triclinic In2Sb2O5Cl2 [No. 2] by r²SCAN+rVV10 → cell volume per atom 18.7 A^3/atom
rhombohedral YbU4N5 [No. 166] by DFT (r2SCAN) → cell volume per atom 14.7 A^3/atom
orthorhombic C7H7BF3KO [No. 29] by r²SCAN+rVV10 → cell volume per atom 10.8 A^3/atom
orthorhombic Rb2AuBi [No. 63] by r²SCAN+rVV10 → cell volume per atom 38.2 A^3/atom
tetragonal SrPd3Ga4 [No. 123] by DFT (r2SCAN) → cell volume per atom 19.2 A^3/atom
tetragonal LiAg2AsS4 [No. 121] by DFT (r2SCAN) → cell volume per atom 22.3 A^3/atom
cubic Sr3Pd4Zn4 [No. 217] by DFT (r2SCAN) → cell volume per atom 22.0 A^3/atom
monoclinic CsLu5Se8 [No. 12] by r²SCAN+rVV10 → cell volume per atom 28.2 A^3/atom
hexagonal AcPtP [No. 194] by DFT (r2SCAN) → cell volume per atom 22.8 A^3/atom
monoclinic TeSeI2 [No. 8] by r²SCAN+rVV10 → cell volume per atom 37.3 A^3/atom
fangite (Tl3AsS4) by r²SCAN+rVV10 → cell volume per atom 27.2 A^3/atom; vs experimental value: volume 27.39 Å³/atom (diffraction)
orthorhombic CaYAgTe3 [No. 63] by r²SCAN+rVV10 → cell volume per atom 29.2 A^3/atom
monoclinic Sr2CaAl2As4 [No. 12] by r²SCAN+rVV10 → cell volume per atom 24.9 A^3/atom
monoclinic Cu2Au7Al2 [No. 12] by DFT (r2SCAN) → cell volume per atom 16.9 A^3/atom
CsRbNpO4 [I4mm] by r²SCAN+U → cell volume per atom 19.7 A^3/atom
monoclinic Sn3BrF5 [No. 14] by DFT (r2SCAN) → cell volume per atom 19.6 A^3/atom; vs experimental value: volume 19.28 Å³/atom (diffraction)
tetragonal Cr2Mn [No. 139] by DFT (r2SCAN) → cell volume per atom 13.9 A^3/atom
monoclinic FrAgTl [No. 11] by DFT (r2SCAN) → cell volume per atom 40.1 A^3/atom
tetragonal CaIrGe [No. 129] by DFT (r2SCAN) → cell volume per atom 20.2 A^3/atom
rhombohedral CeY3Ru3 [No. 160] by DFT (r2SCAN) → cell volume per atom 21.9 A^3/atom
rhombohedral CsYTeSe [No. 160] by r²SCAN+rVV10 → cell volume per atom 35.4 A^3/atom
tetragonal NaCdPSe4 [No. 82] by r²SCAN+rVV10 → cell volume per atom 29.7 A^3/atom
Ba2Co(AsO4)2 [P-1] by r²SCAN+U → cell volume per atom 16.5 A^3/atom
γ-lead orthovanadate by DFT (r2SCAN) → cell volume per atom 14.5 A^3/atom; vs experimental value: volume 16.27 Å³/atom (diffraction)